Calculated properties

Crystal  Space group  Case  Method  Remark  Result  experiment
post-perovskite magnesium metagermanate  -  Co(Ge), 1 in every 6 substituted  hybrid DFT (HSE06)  -  theoretical maximum gap around the Fermi energy 2.665 eV; theoretical electronic gap between occupied and empty levels 2.665 eV; total magnetization of the cell 1 μB; maximum local spin moment 0.986 μB  undoped MgGeO3 (Pbca): optical gap = 5.68 eV (polycrystal, 295 K, diffuse reflectance)
Sc₂SiSe  No. 166  -  PET-OMAD-S (machine-learned potential)  -  cell volume per atom 19.8 A^3/atom  -
Al5Ge  Cmmm  -  optB86b-vdW  -  electronic density of states near the Fermi level (within about 0.4 eV) 0.405 states/eV per atom  -
GaB₂P₃  No. 8  neutral V(P) (site 1 of 6), 24-atom simulation cell  DFT-PBEsol  doubtful: the moment doesn't fit the electron count, so bands are partly filled on this k-mesh  total magnetization of the cell 0.896 μB; maximum local spin moment 0.241 μB  -